Computed values

We ran PBEsol+DMFT on tetragonal V2MgO4 (I4_1/amd, #141) (remark: not the ground state) and found that its highest long-lived on-site d-electron moment in the paramagnetic (PM) phase is 1.919 Bohr magnetons and its largest instantaneous d-shell moment m_inst is 2.138 Bohr magnetons.
We ran r²SCAN+rVV10 on Li substituting for Ti in TiCr2 (Fd-3m) (1 in 8) and found that its density of states N(E) averaged over approximately E_F ± 0.4 eV is 0.855 states/eV per atom.
When monoclinic Sn4SeTe3 (P2/c, #13) is calculated with r²SCAN (remark: doubtful: the cell's symmetry or starting geometry may have kept it from a lower structure), the a-axis lattice constant is 7.686 Å, the b is 8.881 Å and the unit-cell parameter c is 7.698 Å.
When an In atom occupying a Ga lattice site (4-fold site) in tetragonal Ga2Au2Ba (P4/nmm, #129) (substitution level 1/16) is calculated with optB88-vdW, the density of states N(E) averaged over approximately E_F ± 0.4 eV is 0.537 states/eV per atom.
We ran N12 on the (110) surface of Cs2Sb (Pnma) (8.8 Å film) (remark: doubtful: it includes the strain energy of another functional's geometry) and found that its surface energy per unit area is 0.17 J/m2.
We ran r²SCAN+SOC on tetragonal ZnSr2Ba2 (I4/mmm, #139) and found that its calculated electronic band gap is 0.00 eV.
We ran MS-PBEl on Re substituting for Mn in WMn4Al (F-43m) (1 in 16) (remark: doubtful) and found that its total spin magnetic moment of the cell is 15.11 Bohr magnetons.
When a (010)-oriented surface of orthorhombic Cu2Ti (Cmcm, #63) (film thickness 6.8 Å) is calculated with DFT-LDA, the calculated electronic band gap is 0.00 eV.
We ran GGA-PBEsol on a Sn atom occupying a Zn lattice site in tetragonal Al3Ga4ZnCa2 (P-4m2, #115) (substitution level 1/4) and found that its density of states N(E) averaged over approximately E_F ± 0.4 eV is 0.228 states/eV per atom.
We ran r²SCAN on a (10-11)-oriented surface of Y2C electride (R-3m, #166) (film thickness 15.2 Å) and found that its surface energy per unit area is 1.25 J/m2.
We ran HSE on a Sb atom occupying an As lattice site in 2H-GaAs (substitution level 1/24) (remark: doubtful: it includes the strain energy of another functional's geometry) and found that its substitutional energy is 0.64 eV.
When Al substituting for Mg (next to 4 Ag and 2 Mg) in Sr2Mg3Ag2 (C2/m) (1 in 12) is calculated with r²SCAN, the substitutional energy is -0.12 eV.
When a neutral Cu-on-Pt antisite defect (6-fold site) in monoclinic Cu2Pt7Ca3 (C2/m, #12) (36-site supercell) is calculated with GGA-PBEsol, the density of states N(E) averaged over approximately E_F ± 0.4 eV is 0.535 states/eV per atom.
When monoclinic PtMnSeS3 (Pm, #6) is calculated with r²SCAN+rVV10 (remark: not the ground state), the mean nearest-neighbour (NN) distance of selenium for a coordination number of 3 is 2.490 Å and the mean nearest-neighbour (NN) distance of sulfur for a coordination number of 3 is 2.375 Å.
When a Ti atom occupying a Zr lattice site in tetragonal Ag2Zr (I4/mmm, #139) (substitution level 1/9) is calculated with r²SCAN, the substitutional energy is 0.18 eV.
We ran r²SCAN on orthorhombic PdNb3Ti4 (Pmmm, #47) and found that its a-axis lattice constant is 3.227 Å, its b is 4.571 Å and its unit-cell parameter c is 9.110 Å.
When a (110)-oriented surface of tetragonal PdCo4Fe5 (P4/m, #83) (film thickness 9.0 Å) is calculated with HSE, the work function is 3.87 eV.
We ran r²SCAN+D3(BJ) on a Cs atom occupying a Ba lattice site (12-fold site) in orthorhombic Ta2Ba2O7 (Cmcm, #63) (substitution level 1/8) and found that its calculated max. energy gap near E_F is 3.380 eV and its calculated electronic gap between occupied and empty levels is 0.000 eV.
When a (100)-oriented surface of monoclinic Zn2Au2Pd5 (C2/m, #12) (film thickness 11.2 Å) is calculated with r²SCAN+SOC, the work function is 4.79 eV.
We ran r²SCAN on a (100)-oriented surface of orthorhombic GaFrP (Immm, #71) (film thickness 3.9 Å) and found that its mean nearest-neighbor separation is 2.596 Å, its film thickness (nucleus to nucleus) is 3.308 Å and its shortest interatomic distance is 2.082 Å.
When a (110)-oriented surface of tetragonal Zn4IrSc5 (P4/mmm, #123) (film thickness 9.3 Å) is calculated with MACE-MPA-0 (machine-learned potential), the surface energy per unit area is 1.27 J/m2.
We ran AM05 on Co7Pd3 (P-6m2) (remark: doubtful: it includes the strain energy of another functional's geometry) and found that its enthalpy of formation is 0.11 eV atom⁻¹.
When In substituting for Mg in MgTi3C (Pm-3m) (1 in 8) is calculated with r²SCAN, the density of states N(E) averaged over approximately E_F ± 0.4 eV is 0.582 states/eV per atom.
When chalcopyrite AlAgS2 is calculated with r²SCAN, the cell volume per atom is 21.2 A^3/atom. As measured, it has a volume of 20.80 Å³/atom (diffraction).